When LiBaMgGaSiN4 (P42) is calculated with r2SCAN+rVV10, the formation energy from the elements is -1.06 eV atom⁻¹.

We ran r2SCAN-L on Pd3S (Cmcm) and found that its formation energy from the elements is -0.24 eV atom⁻¹.

When SrLaTa4N8 (Amm2) is calculated with r2SCAN, the formation energy from the elements is -1.40 eV atom⁻¹.

Measurements on HfTiO4 (orthorhombic alpha-PbO2 type, disordered, Pbcn) find a formation enthalpy of -2034 kJ/mol (powder, 298 K, oxide-melt solution calorimetry with tabulated oxide enthalpies). When ordered Hf₀.₅Ti₀.₅O₂ (C2/c) is calculated with r2SCAN, the formation energy from the elements is -3.56 eV atom⁻¹.

We ran r2SCAN on Sc₄GeTe₃ (Cmmm) and found that its formation energy from the elements is -1.27 eV atom⁻¹.

When Li₁₀Lu₁₀O₁₉ (P2) is calculated with r2SCAN, the formation energy from the elements is -3.08 eV atom⁻¹.

We ran r2SCAN on AlPaBr₄Cl₄ (I4̄) and found that its formation energy from the elements is -1.72 eV atom⁻¹.

We ran r2SCAN on KNb12C6O6 (P-31m) and found that its formation energy from the elements is -1.44 eV atom⁻¹.

When RbBa₃TaO₆ (R3̄c) is calculated with r2SCAN0, the formation energy from the elements is -2.90 eV atom⁻¹.

When Nb₂PtTe₆ (C2/m) is calculated with r2SCAN+D4, the formation energy from the elements is -0.48 eV atom⁻¹.

We ran r2SCAN on AgAl₃AsPS₂ (Pmc2₁) and found that its formation energy from the elements is -0.78 eV atom⁻¹.

We ran r2SCAN on Ti₂NbWC₄ (I4̄m2) and found that its formation energy from the elements is -0.68 eV atom⁻¹.

We ran r2SCAN+rVV10 on Bi₂MgTe₄ (Cmc2₁) and found that its formation energy from the elements is -0.46 eV atom⁻¹.

We ran r2SCAN on KTiW₃Si₈N₁₆ (P6̄m2) and found that its formation energy from the elements is -1.16 eV atom⁻¹.

When NaY2CuSe4 (Cmcm) is calculated with r2SCAN, the formation energy from the elements is -1.71 eV atom⁻¹.

We ran r2SCAN on BaTcO3 (P63/mmc) and found that its formation energy from the elements is -2.42 eV atom⁻¹.

When Sr₆WO₆F₆ (R3̄) is calculated with r2SCAN+rVV10, the formation energy from the elements is -3.58 eV atom⁻¹.

We ran r2SCAN on CsCuHfSe₂S (Cmcm) and found that its formation energy from the elements is -1.37 eV atom⁻¹.

When RbMo₃O₉ (C2) is calculated with HSE06, the formation energy from the elements is -1.93 eV atom⁻¹.

We ran r2SCAN+U on barium nickelate (BaNiO₃) (R3̄m) and found that its formation energy from the elements is -1.82 eV atom⁻¹.

When CaUHf₂₂O₂₄N₁₆ (P1) is calculated with r2SCANh, the formation energy from the elements is -2.95 eV atom⁻¹.

We ran r2SCAN+rVV10 on BeAl₂GeAs₄ (I4̄) and found that its formation energy from the elements is -0.41 eV atom⁻¹.

When Mg3Sc2Al8Te8S10 (R-3m) is calculated with HSE06+D3, the formation energy from the elements is -1.13 eV atom⁻¹.

When Y2TaAlC2 (P63/mmc) is calculated with r2SCAN, the formation energy from the elements is -0.51 eV atom⁻¹.

When ordered BeSn₀.₅Si₀.₅P₂ (I4̄) is calculated with r2SCAN+rVV10, the formation energy from the elements is -0.36 eV atom⁻¹.

When ZrGa₄ (P4/mmm) is calculated with r2SCAN, the formation energy from the elements is -0.38 eV atom⁻¹.

When Mn₅Ge₂ (Ibam) is calculated with r2SCAN, the formation energy from the elements is -0.17 eV atom⁻¹.

We ran optB86b-vdW on DyICl₂ (C2/m) and found that its formation energy from the elements is -2.13 eV atom⁻¹.

When NbIr₅Sn₂ (I4/mmm) is calculated with r2SCAN, the formation energy from the elements is -0.20 eV atom⁻¹.

When NaW₃C₂N₂ (P3̄m1) is calculated with r2SCAN, the formation energy from the elements is -0.18 eV atom⁻¹.

When Ba₁₂Cu₁₀Zr₁₁O₃₉ (P4̄2m) is calculated with r2SCAN, the formation energy from the elements is -2.90 eV atom⁻¹.

We ran r2SCAN on La₂Ni₃PdSb₄ (P4/nmm) and found that its formation energy from the elements is -0.81 eV atom⁻¹.